At the r2SCAN level, AlCu2Pt2Ti3 (space group Pmm2) shows a density of states within about 0.2 eV of the Fermi energy of 0.745 states/eV per atom.

At the HSE06 level, Cu2Pt3 (space group R-3m) shows a density of states within about 0.2 eV of the Fermi energy of 0.633 states/eV per atom.

According to PBEsol, D019 Ir3Mo (ε_biax = -1.5% in the (0001) plane) (remark: doubtful: the average over energy may be far from the value at the Fermi level itself, and can even change the other way) has a density of states within about 0.2 eV of the Fermi energy of 0.568 states/eV per atom.

According to PBEsol, CHf2 (space group P-3m1) has a density of states within about 0.2 eV of the Fermi energy of 0.650 states/eV per atom and an average band velocity magnitude at EF of 3.351 10⁵ m/s.

At the vdW-DF3-opt2 level, CoHf5Os4 (space group P4/mmm) (ε_biax = +3% in the (001) plane) (remark: doubtful) shows a density of states within about 0.2 eV of the Fermi energy of 0.368 states/eV per atom and a total energy per atom referenced to zero strain of 39.42 meV atom⁻¹.

According to r2SCAN, InBi3Se2Te4 (space group Imm2) has a density of states within about 0.2 eV of the Fermi energy of 0.504 states/eV per atom.

At the LDA level, TaNb3B4 (space group Pm-3m) (+1.6% uniaxial strain along [110]) shows a density of states within about 0.2 eV of the Fermi energy of 0.222 states/eV per atom.

According to r2SCAN, CGe5Si4 (space group Imm2) (P = 2.5 GPa) has a density of states within about 0.2 eV of the Fermi energy of 0.036 states/eV per atom.

At the MS-B86bl level, CrRh5 (space group P4/mmm) (uniaxial strain ε = +2.4% along [100]) shows a density of states within about 0.2 eV of the Fermi energy of 1.085 states/eV per atom, a total energy per atom referenced to zero strain of 10.33 meV atom⁻¹ and a uniaxial stress (tension positive) of 10.35 GPa.

According to BEEF-vdW, Co8Nb (space group I4/mmm) (in the unit cell of NbRu8) has a density of states within about 0.2 eV of the Fermi energy of 1.388 states/eV per atom, a spin polarization ratio near the Fermi energy of -72.68 % and a highest spin magnetic moment among all atomic sites of 1.615 μ_B.

According to PBEsol, LiPdPtZn (space group I4/mmm) (remark: doubtful: two programs disagree under PBEsol) has a density of states within about 0.2 eV of the Fermi energy of 0.195 states/eV per atom.

At the PBEsol level, AuPd4Y (space group F-43m) (remark: doubtful) shows a density of states within about 0.2 eV of the Fermi energy of 0.608 states/eV per atom.

According to LDA, La2Ir3CuZn4 (space group P-4m2) (remark: doubtful) has a density of states within about 0.2 eV of the Fermi energy of 0.392 states/eV per atom.

According to SCAN+rVV10, Ru2TaZr (space group P4/mmm) has a density of states within about 0.2 eV of the Fermi energy of 0.772 states/eV per atom and an average band velocity magnitude at EF of 3.653 10⁵ m/s.

At the PBEsol level, B20 CrGe (space group P213) (-3% biaxial strain in the (001) plane) shows a density of states within about 0.2 eV of the Fermi energy of 0.927 states/eV per atom, a spin polarization ratio near the Fermi energy of 28.18 %, a highest spin magnetic moment among all atomic sites of 0.710 μ_B, a total energy per atom referenced to zero strain of 28.11 meV atom⁻¹ and a half-trace of the in-plane stress tensor (compression negative) of -11.84 GPa.

According to PBEsol, PtRu (space group P4/mmm) has a density of states within about 0.2 eV of the Fermi energy of 1.333 states/eV per atom and an average band velocity magnitude at EF of 4.859 10⁵ m/s.

At the HISS level, CoNbV4 (space group F-43m) shows a density of states within about 0.2 eV of the Fermi energy of 0.479 states/eV per atom, a spin polarization ratio near the Fermi energy of -12.60 % and a highest spin magnetic moment among all atomic sites of 2.207 μ_B.

At the r2SCAN level, Co5Ni3 (space group Cmmm) (uniaxial strain ε = +0.75% along [100]) shows a density of states within about 0.2 eV of the Fermi energy of 0.857 states/eV per atom, a spin polarization ratio near the Fermi energy of -70.08 %, a highest spin magnetic moment among all atomic sites of 1.935 μ_B, a total energy per atom referenced to zero strain of 0.092 meV atom⁻¹ and a uniaxial stress (tension positive) of 0.519 GPa.

According to LDA, Hf3N2Te2Zr (space group P3m1) has a density of states within about 0.2 eV of the Fermi energy of 0.411 states/eV per atom.

At the PBEsol level, Hf2NbMo3 (space group R-3m) (+2% biaxial strain in the (0001) plane, other dimensions held) shows a density of states within about 0.2 eV of the Fermi energy of 0.615 states/eV per atom, a total energy per atom referenced to zero strain of 18.42 meV atom⁻¹ and a half-trace of the in-plane stress tensor (compression negative) of 8.317 GPa.

At the PBEsol level, In5RhSc (space group P4/mmm) (uniaxial strain ε = +1% along [100]) shows a density of states within about 0.2 eV of the Fermi energy of 0.333 states/eV per atom, a total energy per atom referenced to zero strain of 0.742 meV atom⁻¹ and a uniaxial stress (tension positive) of 1.166 GPa.

At the r2SCAN level, Ni3Ru7 (space group C2/m) shows a density of states within about 0.2 eV of the Fermi energy of 1.164 states/eV per atom.

According to LDA, Ga2GeP4Sn (space group Fmm2) has a density of states within about 0.2 eV of the Fermi energy of 0.261 states/eV per atom.

According to HSEsol, Cu3Pt2Rh2 (space group C2/m) (in the unit cell of Co2Pt2Cu3) has a density of states within about 0.2 eV of the Fermi energy of 0.612 states/eV per atom.

At the LDA level, BaGe2PbRu (space group I4mm) shows a density of states within about 0.2 eV of the Fermi energy of 0.630 states/eV per atom.

According to LDA, Li7Pt (space group Fm-3m) has a density of states within about 0.2 eV of the Fermi energy of 0.357 states/eV per atom.

According to OFR2, CuPd6Pt (space group P4/mmm) (in the unit cell of PtPd6Au) has a density of states within about 0.2 eV of the Fermi energy of 1.821 states/eV per atom.

Experiment gives MnPd2In (Fm-3m) an ordered moment of 4.3 μB (powder, for Mn, neutron diffraction). At the LDA (VWN) level, MnPd2In (space group Fm-3m) shows a density of states within about 0.2 eV of the Fermi energy of 0.491 states/eV per atom, an average band velocity magnitude at EF of 6.747 10⁵ m/s, a spin polarization ratio near the Fermi energy of -23.92 % and a highest spin magnetic moment among all atomic sites of 3.833 μ_B.

According to PBEsol, PtZn7 (space group Fm-3m) (+0.5% biaxial strain in the (110) plane) has a density of states within about 0.2 eV of the Fermi energy of 0.231 states/eV per atom.

According to v2-sregTM, AgAl2CuNi2 (space group Amm2) has a density of states within about 0.2 eV of the Fermi energy of 0.455 states/eV per atom.

According to HISS, Au7Cu (space group Cmmm) (remark: doubtful: it relaxed to a cell whose proportions differ from the given one's by over 8%) has a density of states within about 0.2 eV of the Fermi energy of 0.201 states/eV per atom.

According to rMS-RPBEl, Co2PdNi4 (space group I4mm) has a density of states within about 0.2 eV of the Fermi energy of 0.944 states/eV per atom, a spin polarization ratio near the Fermi energy of -68.32 % and a highest spin magnetic moment among all atomic sites of 1.910 μ_B.